First-principles data

[DFT-PBEsol] rhombohedral AgCo₂Cu (R3̄m), ↑↑↓↓ spin order (remark: doubtful): E − E(parallel-spin start) = 163.2 meV per Co atom
[CHGNet 0.3.0 (machine-learned potential)] monoclinic Ag₂Al₉Cu₄ (C2/m), ε_[010] = +1.5%, uniaxial: average volume per atom = 15.2 Å3/atom
[r2SCAN+SOC] tetragonal N₈Ti₃Y₅ (I4/mmm), C2/m site ordering, fraction of unlike pairs = 58%: computed E_gap = 0.00 eV
[DFT (LDA)] antifluorite Br₆K₂Os, ε_[111] = +2%, uniaxial: net magnetic moment μ = 0.22 μB/atom
[GFN1-xTB (tight binding)] tetragonal Al₅As₄Sb (I4̄), ε_[001] = +0.75%, uniaxial: ΔE vs. the undeformed cell = 0.183 meV atom⁻¹, applied uniaxial stress (σ > 0 for tension) = 0.339 GPa
[DFT (LDA)] orthorhombic Cu₂Rh (Cmcm): E_f = 0.11 eV per atom
[PBE+U] orthorhombic Co₂Ga₂O₉Tl₂ (Pbam): average volume per atom = 12.4 Å3/atom
[OFR2] Pb7Si2C3 (P3m1) (remark: doubtful: it includes the strain energy of another functional's geometry): E_f = 0.69 eV per atom
[DFT-PBEsol] Pb2STe (R3m), -1% biaxial strain in the (0001) plane (remark: doubtful: the gap is so narrow that the bands may be inverted): electron effective mass m* = 0.12 m₀
[DFT-HSE06] Cd3HgZn4Se8 (R3m): E_f = -0.73 eV per atom
[DFT-HSE06] tetragonal AgCo₂ (I4/mmm): computed E_gap = 0.00 eV
[HSE06+D3(BJ)] C18H14O2S2 (P-1), at 2 GPa: average volume per atom = 9.2 Å3/atom [lab value: C18H14O2S2 (P-1) at ambient pressure: volume = 10.94 Å³/atom (293 K, diffraction)]
[DFT-r2SCAN] trigonal Co₂Ge₂NiRu (P3m1): computed E_gap = 0.00 eV
[DFT-r2SCAN] ZrTi2Si2 (P4/mbm), -1% uniaxial strain along [001]: DOS within ~0.2 eV of EF = 0.740 states/eV per atom, ΔE vs. the undeformed cell = 0.835 meV atom⁻¹, applied uniaxial stress (σ > 0 for tension) = -1.436 GPa
[rev-vdW-DF2] monoclinic HfS₂Te₄Zr₂ (Cm): DOS within ~0.2 eV of EF = 0.258 states/eV per atom
[DFT-PBEsol] Li2HCl (R-3m), +3% biaxial strain in the (0001) plane: average volume per atom = 13.4 Å3/atom